Computed values

Compound; Space group; Case; Method; Remark; Calculated electronic band gap [eV]; experimental value
GaAlO3; R32; at 2.5 GPa; GW (G0W0 from PBE); -; 6.05; GaAlO3 (alloy, R-3c): band gap 6.45 eV (film, XPS energy-loss onset)
Ge2SeS; Pmc2_1, #26; (001)-plane biaxial strain: +2.4%, cell clamped out of plane; HSE06@PBE; -; 1.81; unstrained Ge2SeS (alloy, Pnma): band gap 1.38 eV (polarised absorption and photoreflectance)
Sr2PdTeO6; I4/m; -; WC; -; 0.94; -
Mo2Se3Te; P3m1, #156; uniaxial strain ∥ [11-20]: -1.5%, transverse dimensions constant; PBE+D3(BJ); -; 0.57; Mo2Se3Te (alloy, P63/mmc): optical gap 1.42 eV (1 layer, photoluminescence peak)
AgAl; R-3m; on the lattice of InAl; PW91; -; 0.00; -
Cd2SSe; P3m1, #156; uniaxial strain ∥ [0001]: +1.5%, transverse dimensions constant; HSE06@PBE; -; 1.40; -
NbTaK2O6; P4/mmm, #123; -; LAK; -; 2.16; KTa0.5Nb0.5O3 (alloy): band gap 3.6 eV
PbFCl-type SrFBr; -; -2% [110] uniaxial strain; PBE+D3(BJ); -; 5.02; -
VBaS3; P6_3/mmc, #194; lattice fixed to that of BaZrS3; HSE06+D3(BJ); -; 0.00; -
MnO; P42/mmc; -; LDA; not the ground state; 0.00; MnO (Fm-3m): band gap 3.6 eV
GaTlSeTe; Fmmm, #69; -1.6% [100] uniaxial strain; PW91; doubtful: the k-points may have missed a band edge, or a crossing of bands; 0.31; -
ScNa3F6; P2_1/c, #14; (001) plane strained biaxially by -1%; PW91; -; 7.16; -
VWO4; Pmn2_1, #31; (010) plane strained biaxially by +3%; rSCAN; -; 0.00; -
Al2LuLaO6; Imm2, #44; -; vdW-DF-C09; -; 4.39; -
SnZrSe4; I-4, #82; (110)-plane biaxial strain: +4.5%, cell clamped out of plane; HSE06@PBE; -; 1.71; -
PbAl2HfO6; Imm2; -3% biaxial strain in the (010) plane, other dimensions held; HSE06@PBE; -; 4.30; -
Cr2NaK3O8; P-3m1, #164; (10-10) plane strained biaxially by +2%; PBEsol; -; 2.82; -
Sn5Cd3O8; Cm; on the lattice of Sn5Ge3O8; LDA; -; 0.00; -
diamond cubic Si; Fd-3m; -; PBEsol; -; 0.47; band gap 1.1 eV (diamond structure, 0 K)
B3NPAs; Cm, #8; -; TPSS; doubtful: the gap is so narrow that the bands may be crossed or inverted; 0.10; -
InCuCs2I6; Fm-3m, #225; under 2 GPa; HSE06; -; 0.00; -
Cu4S2TeSe; P-6m2; -; AM05; -; 0.00; -
Ta3CN2; Ima2, #46; -; PBE; -; 0.00; -
ZnAuSc2Ge2; Pmm2, #25; -; PBE; -; 0.00; -
V2CdO6; Fm-3m, #225; under 20 GPa; HSEsol; -; 0.99; -
MoWO6; P4mm, #99; (001) plane strained biaxially by -0.5%; PBEsol0; -; 1.87; -
AlZn; Pm-3m, #221; lattice fixed to that of ZnRh; WC; -; 0.00; -
Cd2MgS3; P6_3mc, #186; (10-10) plane strained biaxially by +2%; HSE06@PBE; -; 2.32; -
W2SeTe3; Pm, #6; +1.5% [010] uniaxial strain; LDA; -; 0.00; -
Hf5S3Se7; P3m1; -; HSE06; -; 0.98; -
InBa2SbSe5; Cmc2_1, #36; uniaxial strain ∥ [001]: +2.25%, transverse dimensions constant; PBE0@PBE; -; 2.07; unstrained InBa2SbSe5 (Cmc21): band gap 1.92 eV (powder)
InLiO2; P6_3/mmc, #194; -; HSEsol; -; 3.24; InLiO2 (I41/amd): optical gap 4.0 eV (from a Tauc plot, at an unstated temperature, by diffuse reflectance, on a powder)